First-principles data

1. Ti3GaN2 (P63/mmc), at 10 GPa: MGGAC electronic DOS in a window of about ±0.4 eV centered on the Fermi energy 0.444 states/eV per atom
2. PdAu₄Ag₃ (I4/mmm, #139): PBEsol+DMFT largest local d moment surviving at long times in the paramagnet 0.011 μB, largest equal-time local magnetic moment of any d shell 0.585 μB, quasiparticle mass renormalisation 1.006
3. Hf₅In₂N₃ (R3̄m, #166): r2SCAN meta-GGA calculated density 12.34 g/cm3, ⟨dNN⟩ 2.417 Å, unit-cell edge length a 3.213 Å, c lattice constant 52.58 Å, average distance from the In site to its 12 nearest neighbors 3.144 Å
4. ordered Cd₀.₅Zn₀.₅O (I4₁/amd, #141), pressurized to 10 GPa: r2SCAN meta-GGA volumetric strain -5.274 %
5. TaVW₆ (Cmmm, #65): r2SCAN meta-GGA G_Hill 123.1 GPa, Hill Young's modulus EH 323.4 GPa, polycrystalline Poisson's ratio ν (Hill average) 0.314, speed of sound (longitudinal, polycrystalline) 5.081 km/s, vt (polycrystal) 2.647 km/s, Debye temperature ΘD from the average sound velocity 351.6 K
6. Rb₂Pb₂AsP (R3m, #160): DFT (PBEsol) electron effective mass m* 0.44 m_e
7. ordered Sn₀.₁₂₅Si₀.₈₇₅ (P4̄m2, #115): vdW-DF-cx calculated energy gap 0.28 eV
8. CaLaPTe (R3m): HSE06 hybrid DFT calculated smallest valence-to-conduction band gap at the same k-point 2.082 eV, directionally averaged hole effective mass (harmonic mean) 0.356 m_e
9. IrGe (C2/m, #12): r2SCAN meta-GGA average volume per atom 16.0 Å³/atom [observed: IrGe (Pnma): volume 15.37 Å³/atom (diffraction)]
10. Ti4Mn3Ru (Pmmm), -1.6% biaxial strain in the (001) plane: PET-OMat-S (machine-learned potential) average volume per atom 13.5 Å³/atom
11. HgTe (mercury telluride) (P6₃/mmc, #194): PET-OMAD-S (machine-learned potential) (remark: doubtful: it relaxed to a cell whose proportions differ from the given one's by over 8%) ΔEf -0.02 eV per atom [observed: HgTe (F-43m): formation enthalpy -7.6 kcal/mol (298 K)]
12. ZrFeRhGa (F-43m): MACE-MPA-0 (machine-learned potential) (remark: without LO-TO splitting) highest phonon wavenumber at q = 0 (without LO–TO splitting) 199 cm-1
13. In₆N₂P₃Sb (Pm, #6), under biaxial strain of -0.5% in the (010) plane: PET-OMat-S (machine-learned potential) average volume per atom 23.7 Å³/atom
14. C₆H₁₈Si₂Te (C2/c, #15): HSE06+D3 calculated smallest valence-to-conduction band gap at the same k-point 5.087 eV
15. Al5N2As2Sb (R3m): r2SCAN meta-GGA calculated density 3.921 g/cm3, ⟨dNN⟩ 2.146 Å, unit-cell edge length a 3.691 Å, c lattice constant 46.80 Å, average first-shell bond length around the Al site 2.242 Å
16. ZrPt2Se6 (P-31m): r²SCAN+D3(BJ) ΔEf -0.72 eV per atom
17. Co₃Pd₅ (P4/mmm, #123), under biaxial strain of -3% in the (001) plane: DFT (PBEsol) direction-averaged in-plane stress σip (positive for tension) -9.527 GPa
18. Zr₄N₅ (C2/m, #12): r²SCAN+SOC electronic DOS in a window of about ±0.2 eV centered on the Fermi energy 0.211 states/eV per atom
19. V₅Ta (P6̄2m, #189): r2SCAN meta-GGA ΔEf 0.30 eV per atom
20. Mg₂CaBN₃ (P6₃/mmc, #194): PET-OMAD-S (machine-learned potential) wavenumber of the lowest-lying optical phonon at the Brillouin zone centre (negative if imaginary) 30.27 cm-1
21. Al2B5N4P3 (Imm2): r2SCAN meta-GGA average volume per atom 9.6 Å³/atom
22. Ru2Co3PtAl6 (P4/mmm): PET-OMat-S (machine-learned potential) average volume per atom 12.8 Å³/atom
23. FeMnPtAu₅ (Pmm2, #25): optB88-vdW magnetic moment per atom 0.88 Bohr magnetons per atom
24. V6ReMn (Cmmm): DFT (PBEsol) average volume per atom 12.7 Å³/atom
25. CoSn2 (Fddd): vdW-DF2 electronic DOS in a window of about ±0.4 eV centered on the Fermi energy 0.599 states/eV per atom
26. Y₄SiPTe₂ (Imma, #74): HSE06 hybrid DFT average volume per atom 26.5 Å³/atom
27. ordered Cd₀.₇₅Hg₀.₂₅S (Amm2, #38), under biaxial strain of -0.75% in the (010) plane: v2-sregTM median of the optical transition energies 5.252 eV
28. Ge2HgS2Te (P-3m1), at 4.5 GPa: optB86b-vdW calculated energy gap 0.00 eV
29. BaSr2Hg4 (Immm): PET-OMat-S (machine-learned potential) B0 24 GPa
30. CsLi₂Cl₃ (P4̄m2, #115), constrained to the CsLi₂Br₃ lattice: DFT (PBEsol) electron effective mass m* 0.44 m_e
31. LiVSe₂ (R3m, #160), under biaxial strain of -0.75% in the (0001) plane: DFT (PBEsol) electron effective mass m* 0.85 m_e
32. Y3CuSe6 (P-1), +3% uniaxial strain along [001], other dimensions held: HSE06 hybrid DFT strain energy per atom 6.173 meV per atom, uniaxial stress σ (positive in tension) 2.544 GPa